Simulation summary

Crystal, Symmetry, Theory, Volume [Å³/atom], experimental value
orthorhombic Zr3TaNi2, "Fmm2, orthorhombic", r2SCAN, 17.4, -
tetragonal MgCo2Al3, "P4/mmm, tetragonal", r2SCAN, 13.8, -
SrAg2MnBr8, P2/m, r2SCAN+U+rVV10, 28.9, -
monoclinic C8H6F8N4O8, "P21/c, monoclinic", r2SCAN+rVV10, 9.9, -
monoclinic AgPdSe4, "P2/m, monoclinic", r2SCAN, 22.2, -
rhombohedral Tl4Y3NpS8, "R-3m, rhombohedral", r2SCAN+rVV10, 26.1, -
C32H28Br2N8O2, P-1, r2SCAN+rVV10, 10.5, -
orthorhombic LiCuSbO4, "Imma, orthorhombic", r2SCAN+U, 11.4, -
orthorhombic Rb3TaPo2S2, "Fmm2, orthorhombic", r2SCAN+rVV10, 39.0, -
tetragonal NbWPd, "P4/nmm, tetragonal", r2SCAN, 16.2, -
K4HgP2, R-3m, r2SCAN+rVV10, 35.0, volume = 35.78 Å³/atom (diffraction)
Na4IrSbO6, C2, r2SCAN, 11.5, -
tetragonal TiFe3Rh4, "P4/mmm, tetragonal", r2SCAN, 13.7, -
rhombohedral In2GaNpCl6, "R3, rhombohedral", r2SCAN+rVV10, 29.5, -
rhombohedral Cd2InPaO6, "R3, rhombohedral", r2SCAN, 13.9, -
monoclinic La4B6O15, "C2/c, monoclinic", r2SCAN, 10.7, -